Simulation summary

| compound | symmetry | system | functional | remark | result | experiment |
|---|---|---|---|---|---|---|
| In3AlN4 | R3m | -3% biaxial strain in the (10-10) plane, other dimensions held | GFN1-xTB (tight binding) | - | energy difference ΔE with respect to the unstrained lattice 18.22 meV per atom; average in-plane stress (tensile positive) -6.359 GPa | - |
| Cd2MnTe3 | Cm | +3% uniaxial strain along [010] | DFT-PBEsol | - | maximum distance from Cd to its first-shell neighbors 2.810 Å; average lateral strain -1.092 % | - |
| BC8 Si | - | pressure: 4.5 GPa | DFT (r2SCAN) | without LO-TO splitting | highest phonon wavenumber at q = 0 (without LO–TO splitting) 494 1/cm | Si (diamond cubic, Fd-3m) at ambient pressure: highest zone-centre phonon 520 cm⁻¹ (single crystal, micro-Raman) |
| alpha-Si₃N₄ | - | (112̄0) in-plane biaxial strain of +2.4%, no out-of-plane cell relaxation | PET-MAD-S 1.6+D3(BJ) (machine-learned potential) | - | energy difference ΔE with respect to the unstrained lattice 19.77 meV per atom; average in-plane stress (tensile positive) 12.21 GPa | - |
| ordered CdSe₀.₅Te₀.₅ | P3m1, No. 156 | +1.5% (0001) biaxial strain | bond-order (force field) | - | energy difference ΔE with respect to the unstrained lattice 3.680 meV per atom; average in-plane stress (tensile positive) 1.235 GPa | - |
| Ba₂ZrSnO₆ | Fm3̄m, No. 225 | - | revTPSS | - | calculated min. direct gap 4.270 eV | BaZr0.5Sn0.5O3 (alloy, Pm-3m): band gap 4.2 eV (UV-vis diffuse reflectance at room temperature) |
| IrCu₇ | P4/mmm, No. 123 | under uniaxial strain of -1.5% in the [110] direction | DFT-PBEsol | - | density of states within about 0.2 eV of the Fermi energy 0.445 states/eV per atom; energy difference ΔE with respect to the unstrained lattice 1.569 meV per atom; uniaxial stress (+ tensile, − compressive) -2.887 GPa | - |
| K₄Bi₃ | Cmcm, No. 63 | - | DFT-PBE | - | enthalpy of formation -0.36 eV atom⁻¹ | - |
| IrNi7Ge2Si6 | Pm | +1% biaxial strain in the (001) plane | DFT-PBE | - | maximum distance from Ni to its first-shell neighbors 2.873 Å; strain perpendicular to the (001) plane -0.984 % | - |
| Sb | - | sheet | DFT (LDA) | without LO-TO splitting | highest phonon wavenumber at q = 0 (without LO–TO splitting) 209 1/cm | - |
| Zn2NiO3 | P-3m1 | on the lattice of Mn2NiO3 | DFT (LDA) | - | net spin moment 0.00 μB per atom | - |
| LaSnPb₂ | P4/mmm, No. 123 | - | DFT-PBE | doubtful | Fermi velocity averaged over the Fermi surface 5.104 10⁵ m/s | - |
| Pd₅PbGe | R3m, No. 160 | - | DFT-PBEsol | doubtful: it includes the strain energy of another functional's geometry | enthalpy of formation -0.15 eV atom⁻¹ | - |
| ordered Sc₀.₇₅Al₀.₂₅N | Cmmm, No. 65 | under uniaxial strain of +1% in the [001] direction | DFT (LDA) | - | mean atomic volume 10.3 A^3/atom | - |
| Hf3ZrN4 | Imm2 | - | DFT (r2SCAN) | - | density of states within about 0.2 eV of the Fermi energy 0.229 states/eV per atom | - |
| ScTaC₂ | P6₃/mmc, No. 194 | - | PET-OMat-S (machine-learned potential) | without LO-TO splitting | highest phonon wavenumber at q = 0 (without LO–TO splitting) 617 1/cm | - |
| HfSiO₄ | Cmmm, No. 65 | - | SevenNet-l3i5 (machine-learned potential) | - | bulk modulus B0 242 GPa | - |
| In₄NPAs₂ | P1, No. 1 | P1 atomic arrangement with 50% mixed pairs | DFT-PBE | doubtful: it relaxed to a cell whose proportions differ from the given one's by over 8% | mean atomic volume 24.9 A^3/atom | - |
| Pb₂NI | R3̄m, No. 166 | - | SevenNet-0 (machine-learned potential) | - | lowest ω_opt(Γ) (< 0 if imaginary) -70.64 1/cm | - |
| CoPd₅Br₂ | - | free-standing 2D crystal | DFT-PBE | - | density of states within about 0.2 eV of the Fermi energy 1.135 states/eV per atom; electron spin polarization in an energy window around EF -48.32 %; maximum local spin moment 2.293 μB | - |
| TiRh3 | Pm-3m | on the lattice of HfRh3 | DFT-PBEsol | - | mean nearest-neighbor separation 2.750 Å; ⟨d⟩ from the Ti site to its 12 NNs 2.750 Å | - |
| rock-salt AlAs | - | +3% (001) biaxial strain | DFT-PBE | - | calculated bandgap 0.00 eV | unstrained AlAs (F-43m): band gap 2.16 eV |
| BaSbBr | Fmmm, No. 69 | - | SevenNet-0 (machine-learned potential) | - | lowest ω_opt(Γ) (< 0 if imaginary) -29.50 1/cm | - |
| ordered Cd₀.₈Hg₀.₂Se | P3m1, No. 156 | -1.2% (0001) biaxial strain | DFT-PBEsol | - | calculated bandgap 0.00 eV | - |